Simulation summary

| compound | space group | case | observed | theory | remark | result |
|---|---|---|---|---|---|---|
| disodium carbonate | C2/c | - | Na2CO3 (C2/m): highest zone-centre phonon = 1425 cm⁻¹ (film, 80 K, infrared absorption) | DFT (r2SCAN) | without LO-TO splitting | highest phonon wavenumber at q = 0 (without LO–TO splitting) 1453 1/cm |
| BaNi2P2 | I4/mmm | - | - | DFT (r2SCAN) | - | rms Fermi velocity 5.16 10⁵ m/s; middle plasma frequency divided by the lowest 1.8 |
| BeZrF6 | Fm-3m | - | - | hybrid DFT (HSE06) | - | calculated band-gap energy 8.74 eV |
| GaAlGeO5 | C2/c | - | - | hybrid DFT (HSE06) | - | calculated band-gap energy 4.57 eV |
| LuRh₃ | Pm3̄m | - | - | r²SCAN+rVV10 | - | magnetic moment 0.00 μB per atom |
| RhIr6Pt | Fm-3m | - | - | DFT (r2SCAN) | - | theoretical density 21.12 g/cc; E_compound − E_competing phases 63 meV/atom; cohesion energy 6.68 eV atom⁻¹; DOS(EF) 1.08 per eV per atom |
| SrHfSeS₂ | Pnma | - | - | G0W0 with the Wannier-Mott model (from r²SCAN) | - | lowest G₀W₀-BSE excitation energy at Q = 0 1.49 eV |
| HgGeSe3 | C2221 | - | - | r²SCAN+rVV10 | - | electron effective mass 0.16 m_e |
| LiZrS2 | R-3m | - | - | r²SCAN, from the optical spectrum | - | ωp,intra 4.25 eV |
| hafnium dodecaboride | Fm3̄m | wavelength: 633, thickness: 10 | - | r²SCAN, from the optical spectrum | - | ωp,intra 6.75 eV |
| chalcopyrite cadmium silicon diphosphide | - | - | band gap = 2.2 eV | DD-r²SCANH with spin-orbit coupling | - | calculated band-gap energy 2.06 eV |
| shandite-type Pd₃Pb₂S₂ | - | - | Pd3Pb2S2 (laflammeite, monoclinic): density = 9.41 g/cm³ (natural mineral, calculated from X-ray cell) | DFT (r2SCAN) | - | theoretical density 9.09 g/cc; E_compound − E_competing phases 9 meV/atom; cohesion energy 3.89 eV atom⁻¹; DOS(EF) 0.26 per eV per atom |
| TiPd₃In₂ | P3̄m1 | - | - | r²SCAN, from the optical spectrum | - | ωp,intra 2.71 eV |
| A15 Mo₃Ga | - | - | - | DFT (PBEsol) | - | Allen–Dynes logarithmic average frequency 23.3 meV; defect-free London length λL 55 nm; ξ_clean 842 nm; λ⟨ω²⟩ 256 meV² |
| TiGePo | P4/nmm | - | - | rev-vdW-DF2 | - | theoretical density 8.13 g/cc; E_compound − E_competing phases 8 meV/atom; DOS(EF) 0.34 per eV per atom |
| dipotassium ditelluride | P6₃/mmc | - | - | DFT (r2SCAN) | - | formation energy -0.98 eV atom⁻¹ |
| Li₄CdN₂ | R3m | - | - | r²SCAN+rVV10 | - | volume 9.6 Å^3/atom |
| Rb₂BaO₂ | P3̄m1 | element: Ba | - | r²SCAN+rVV10, harmonic | - | lowest zone-center optical phonon frequency (dispersion-corrected r2SCAN, negative if imaginary) 61 1/cm; maximum Γ-point phonon frequency ω_max (r²SCAN, no non-analytic term correction) 356 1/cm; minimum r2SCAN phonon frequency at cell-doubling zone-boundary points (negative if imaginary) 23 1/cm; softest unstable phonon frequency calculated with the r2SCAN functional (negative, or 0 if there is none) 0 1/cm; r²SCAN maximum phonon frequency ω_max 369 1/cm; avg. phonon freq. (DFT, r2SCAN) 148 1/cm |
| Cs₆Te | P6₃/mmc | - | - | a learned potential, on a structure that the potential relaxed and DFT didn't | - | volume after relaxation with a machine-learning interatomic potential instead of DFT 86.27 Å^3/atom; E_f (MLIP energy and geometry, not DFT-relaxed) -0.427 eV atom⁻¹; MLIP energy above competing phases (MLIP-relaxed structure, no DFT relaxation) 89 meV/atom |
| BaPdCuSb₂ | I4̄m2 | - | - | r²SCAN+rVV10 | - | theoretical density 7.58 g/cc; E_compound − E_competing phases 37 meV/atom; cohesion energy 3.97 eV atom⁻¹; DOS(EF) 0.29 per eV per atom |
| KPt₂Se₃ | R3̄m | - | - | DFT (r2SCAN) | - | magnetic moment 0.00 μB per atom |
| KMgHF₂ | Pmma | - | - | hybrid DFT (HSE06) | - | calculated band-gap energy 6.16 eV |
| Pd2AgH2 | P-3m1 | - | - | DFT (r2SCAN) | - | volume 11.0 Å^3/atom |
| CdCl2-type cadmium dibromide | - | - | - | r²SCAN+rVV10 | - | electron effective mass 0.29 m_e |
| NH₄CuCl₂ | I4̄ | - | - | r²SCAN+D4 | - | theoretical density 2.72 g/cc; E_compound − E_competing phases 16 meV/atom |
| AgSrTeF | P4/nmm | - | - | hybrid DFT (HSE06) | - | calculated band-gap energy 2.29 eV |
| TaSeS | P3m1 | - | - | r²SCAN+rVV10 | - | solar absorption efficiency of a flat surface 54 %; plasmonic quality factor −ε1/ε2 at 633 nm 0.32; optical reflectance for 633 nm light 50 % |
| KPd₂H₂ | I4/mmm | - | - | a learned potential, on a structure that the potential relaxed and DFT didn't | - | volume after relaxation with a machine-learning interatomic potential instead of DFT 15.73 Å^3/atom; E_f (MLIP energy and geometry, not DFT-relaxed) -0.154 eV atom⁻¹; MLIP energy above competing phases (MLIP-relaxed structure, no DFT relaxation) 60 meV/atom |
| delta-cadmium(II) iodate | - | - | highest zone-centre phonon = 813 cm⁻¹ (powder, 35 K, infrared absorbance) | r²SCAN+D4 | without LO-TO splitting | highest phonon wavenumber at q = 0 (without LO–TO splitting) 788 1/cm |
| InSb5 | P-3m1 | - | - | r²SCAN+rVV10 | - | volume 28.6 Å^3/atom |
| NaSrAu₄ | F4̄3m | - | - | isotropic Eliashberg theory in PBEsol | - | isotropic Migdal–Eliashberg critical temperature 0.0 K |
| Si₂OI₂ | C2/m | - | - | hybrid DFT (HSE06) | - | calculated minimum vertical gap between the valence and conduction bands 1.31 eV |